DFT results

Calculations on Cd3Hg3Se5Te (space group C2/m) with MACE-MPA-0 (machine-learned potential) yield a mean atomic volume of 25 Å3/atom.
Calculations on BaCu2O2 (space group I4_1/amd) with HSE06 yield a mean atomic volume of 17 Å3/atom. When BaCu2O2 (I41/amd) is measured, the volume is 16.48 Å³/atom (diffraction).
With vdW-DF2, we obtain for OZr3 (space group R-3c) a mean atomic volume of 19 Å3/atom. Experimentally, it has a volume of 17.83 Å³/atom (diffraction).
Calculations on CdSSn (space group P3m1) with MS2 yield a mean atomic volume of 23 Å3/atom.
Calculations on GaNTi2 (space group R-3m) with MACE-MPA-0 (machine-learned potential) yield a mean atomic volume of 13 Å3/atom.
Calculations on GeLi4S6Si (space group Cm) with PBEsol yield a mean atomic volume of 19 Å3/atom.
With HSE06, we obtain for Ca2Sr2SiGe (space group P-4m2) (at 4.5 GPa) a mean atomic volume of 31 Å3/atom.
With PET-OMAD-S (machine-learned potential), we obtain for Ba3ZrTi2O9 (space group Amm2) (at 6 GPa) a mean atomic volume of 13 Å3/atom.
Calculations on As3GaIn3P (space group P4/mmm) (+1.2% biaxial strain in the (001) plane) with MACE-MPA-0 (machine-learned potential) yield a mean atomic volume of 22 Å3/atom.
With PET-OMat-S (machine-learned potential), we obtain for Ag2Bi3In (space group Amm2) (+0.5% biaxial strain in the (001) plane) (remark: doubtful: it relaxed to a cell whose proportions differ from the given one's by over 8%) a mean atomic volume of 28 Å3/atom.
With r²SCAN, we obtain for zircon (O4SiZr) a mean atomic volume of 11 Å3/atom. When it is measured, the volume is 10.86 Å³/atom (diffraction).
Calculations on Ne (space group Im-3m) with r2SCAN+D3(BJ) (remark: doubtful: two programs disagree under rVV10) yield a mean atomic volume of 18 Å3/atom.